According to r2SCAN+rVV10, trigonal Nb2Sn2S7Se in P3m1 has a volume of 21.6 A^3/atom.
According to PET-MAD-S 1.6 (machine-learned potential), rhombohedral V8Ga4BC3 in R3m ((0001) plane strained biaxially by +1.6%) has a volume of 12.2 A^3/atom.
At the r2SCAN level, cubic CrIn12 in Im-3 (remark: not the ground state) shows a volume of 25.0 A^3/atom.
At the PBEsol level, orthorhombic CaCuO2 in Cmmm (at 8 GPa) shows a volume of 10.9 A^3/atom.
At the PET-OMat-S (machine-learned potential) level, tetragonal NiBiNO in P4/nmm (at 3 GPa) shows a volume of 14.1 A^3/atom.
At the PBEsol+D3 level, trigonal InAlPSb in P3m1 shows a volume of 27.1 A^3/atom.
At the SevenNet-l3i5 (machine-learned potential) level, ZrFeS2 in Pmma (remark: not the ground state) shows a volume of 17.0 A^3/atom.
According to MACE-MPA-0 (machine-learned potential), face-centered cubic Ta has a volume of 18.6 A^3/atom. Measurements on Ta (P-421m) find a volume of 18.41 Å³/atom (diffraction).
At the r2SCAN+rVV10 level, monoclinic In2PbCl2Br2 in C2/m shows a volume of 32.8 A^3/atom.
According to rigid-ion Morse (force field), SnSiO4 in P312 (-1.5% biaxial strain in the (0001) plane) has a volume of 19.8 A^3/atom.
At the r2SCAN level, rhombohedral Mg2PbHg4S7 in R3m shows a volume of 26.2 A^3/atom.
According to PBEsol, Mg4WTe3O16 in C2 (-1% biaxial strain in the (001) plane) has a volume of 10.9 A^3/atom.
According to r2SCAN+rVV10, rhombohedral Ta4MoSSe9 in R3m ((0001) plane strained biaxially by +2.4%) has a volume of 22.4 A^3/atom.
According to SCAN, rhombohedral AgInS2 in R-3m has a volume of 19.8 A^3/atom. In experiments on AgInS2 (R-3m), the volume is 19.76 Å³/atom (diffraction).
According to rVV10, monoclinic InSeS in C2/m has a volume of 24.5 A^3/atom.
According to CHGNet 0.3.0 (machine-learned potential), cubic Hf4GaO8 in F-43m ((001) plane strained biaxially by -1%) has a volume of 15.3 A^3/atom.
At the WC level, hexagonal Ba4Pt2AuZn in P-6m2 ((11-20) plane strained biaxially by +1.6%) shows a volume of 36.3 A^3/atom.
At the HSE06+D3(BJ) level, HfNbSe2Te2 in Cm shows a volume of 23.7 A^3/atom.
At the MACE-MPA-0 (machine-learned potential) level, β-Li3TaO4 in C2/c shows a volume of 9.7 A^3/atom. As measured, it has a volume of 9.43 Å³/atom (293 K, diffraction).
At the r2SCAN level, trigonal B3N2As in P3m1 shows a volume of 8.3 A^3/atom.
According to SevenNet-l3i5 (machine-learned potential), triclinic MoWCoNi2Si4 in P1 (remark: doubtful: it relaxed to a cell whose proportions differ from the given one's by over 8%) has a volume of 14.2 A^3/atom.
According to MS-B86bl, monoclinic Hf2SnO in Cc has a volume of 18.0 A^3/atom.
According to r2SCAN+rVV10, tetragonal Li2BaSiO4 in I-42m ((100) plane strained biaxially by +2%) has a volume of 12.5 A^3/atom. Measurements on unstrained Li2BaSiO4 (P63cm) find a volume of 12.55 Å³/atom (298 K, diffraction).
At the N12 level, monoclinic NbP2 in C2/m ((001) plane strained biaxially by +3%) shows a volume of 15.6 A^3/atom.
According to PET-MAD-S 1.6 (machine-learned potential), WPd in P4/nmm has a volume of 15.4 A^3/atom.
According to r2SCAN, rhombohedral CaY3Zn8 in R3m has a volume of 19.0 A^3/atom.
At the SevenNet-0 (machine-learned potential) level, Mg3SnSi2O8 in C2/m (+2% biaxial strain in the (100) plane) shows a volume of 12.8 A^3/atom.
According to PET-OMat-S (machine-learned potential), monoclinic AuInGeSe2S2 in C2 (uniaxial strain ∥ [100]: -0.8%) has a volume of 25.5 A^3/atom.
According to r2SCAN+D3(BJ), triclinic C10H16N2Se2 in P-1 (at 1 GPa) has a volume of 9.7 A^3/atom.
At the r2SCAN level, TaV3Pd4 in Fmm2 shows a volume of 14.8 A^3/atom.
According to r2SCAN+D3(BJ)-ATM+SOC, monoclinic IrAgS4 in P2/m has a volume of 18.5 A^3/atom.
According to MACE-MPA-0 (machine-learned potential), V4O9 in Pnma has a volume of 12.3 A^3/atom. In experiments on V4O9 (Pnma), the volume is 11.76 Å³/atom (diffraction).